Compound	Space group	Case	Method	Mean atomic volume [Å^3/atom]	lab value
N2NaPa	I4_1/amd, #141	no spin	DFT (r2SCAN)	14.9	-
K2NiSe2	Immm, #71	-	r2SCAN+rVV10	25.0	-
CCr3N	Cmcm, #63	-	DFT (r2SCAN)	9.2	-
crednerite CuMnO2	-	-	r2SCAN+U	11.6	volume = 11.38 Å³/atom (diffraction)